AgZnGaS3 (I-42d)
functional: HSE06+D3
net spin moment: 0.0 μB per atom

Ag₂GeHgS₃Se (No. 8), (010) surface
functional: the study of adsorption in HSE06+D4 (starting from r2SCAN+rVV10's structures)
remark: at this coverage
ΔE_H* (HSE06+D4): 0.77 eV

RhTcTi₂ (No. 225)
functional: r²SCAN
ΔHf: -0.8 eV per atom

CoNi₃Si₄ (No. 11), chlorine at an interstitial site (Clᵢ)
functional: r²SCAN
remark: with the framework broken
Cl–host binding energy for a single guest atom: -4.56 eV

Ga₃Ir (No. 136)
functional: r2SCANh
computed direct band gap: 0.46 eV
calculated density: 9.57 g/cc
formation energy ΔEcp relative to the most competing phases: 24 meV/atom

Cu₂Ge₂Mg (No. 139)
functional: r²SCAN
ΔHf: 0.0 eV per atom

CsGeSe₃ (No. 2)
functional: G0W0@r2SCAN (with r2SCAN's spin-orbit coupling added)
smallest direct bandgap in single-shot GW (G₀W₀) with spin–orbit effects: 2.98 eV
computed Eg,dir − Eg (G0W0+SOC): 0.02 eV

BiFeRa₂S₅ (No. 62)
functional: HSE
computed bandgap energy: 2.3 eV

MoSi2-type AlAu₂
functional: r²SCAN
cell volume per atom: 16 A^3/atom

AlAsSZn (No. 29)
functional: HSE
ΔHf: -0.8 eV per atom

zincblende beryllium polonide
functional: r2SCAN+rVV10
E_surf of the energetically most favourable (001) termination: 0.477 J/m²

Cu₂MoO₄ (No. 70)
functional: DD-RSH-CAM with spin-orbit coupling
computed bandgap energy: 3.5 eV

Co₈Ga (No. 139), double counting: fixed, kelvin: 600
functional: r2SCAN+DMFT at 600 K with a fixed double counting
share of the density of states projected onto magnetic ions at the poorer gap edge in dynamical mean-field theory (0 if there is no gap or a wide band sets it): 0.00 %

α-stannous telluride
functional: HSE
computed bandgap energy: 0.5 eV
lab value: SnTe (rock-salt, Fm-3m): band gap 0.3 eV (0 K, direct)

AuFePd₂ (No. 123), (111) surface, slab: large
functional: RPBE
oxygen adsorption energy calculated with the RPBE functional: 0.78 eV
RPBE adsorption energy of CO: -0.90 eV
DFT-RPBE adsorption energy of atomic oxygen minus that of CO: 1.681 eV

Cu₂GeTe₄Zn (No. 121)
functional: r2SCAN+rVV10
G: 26 GPa
E-modulus: 68 GPa

BiCl₅Hg₄Se₂ (No. 14)
functional: HSE
computed bandgap energy: 3.1 eV
lab value: band gap 2.53 eV (powder, diffuse reflectance)

Pd₂Se (No. 62), (110) surface
functional: r2SCAN+rVV10
WF: 5.2 eV

C₂NbU (No. 166)
functional: r²SCAN
G: 140 GPa
E-modulus: 346 GPa

InSe₃Si (No. 162), (0001) surface
functional: r2SCAN+rVV10
electron affinity at the semilocal level: 4.92 eV
IE (semilocal DFT): 6.05 eV

CeGeKSe₄ (No. 4)
functional: r²SCAN
calculated density: 4.45 g/cc
formation energy ΔEcp relative to the most competing phases: -33 meV/atom
E_coh per atom: 4.04 eV per atom
lab value: CeGeKSe4 (monoclinic): density 4.57 g/cm³ (calculated from X-ray cell)

CsLaTe₃Zn (No. 63)
functional: HSEsol
net spin moment: 0.0 μB per atom

CaCd₂Pd (No. 62)
functional: r²SCAN
net spin moment: 0.0 μB per atom

As₂Hf₃Ru₃Si (No. 189)
functional: r²SCAN
K0: 213 GPa

Fe3Co4Ge2 (P-3m1), (01-13) surface
functional: r²SCAN
energy of hydrogen adsorption with the regularized-restored SCAN (r²SCAN) functional: -0.73 eV
energy of nitrogen adsorption with the regularized-restored SCAN (r²SCAN) functional: -0.77 eV
hydrogen adsorption energy minus nitrogen adsorption energy with the r2SCAN meta-GGA functional: 0.04 eV

GeMnPu (No. 194)
functional: r²SCAN
net spin moment: 0.5 μB per atom

Ti3GaC2 (P63/mmc)
functional: r²SCAN
surface energy of the most stable facet and termination in the C-rich limit: 1.32 J/m²
WF of the most easily formed facet in its most stable termination at the carbon-rich chemical potential limit: 4.53 eV

CuGaSTe (No. 9)
functional: HSEsol
cell volume per atom: 22 A^3/atom

Fe13Co3 (P4/mmm), (201) surface
functional: r²SCAN
surface energy γ: 2.7 J/m²

GeNdPd₂ (No. 62), (110) surface
functional: r²SCAN
WF: 3.8 eV

CoGeMn (No. 186), (0001) surface, slab: large
functional: learned potential, on a structure that it relaxed and DFT didn't
O adsorption energy from a machine-learned potential (geometry optimized with that potential, not DFT): -1.276 eV

CaO₈V₂Zr (No. 119)
functional: HSE
computed direct band gap: 3.98 eV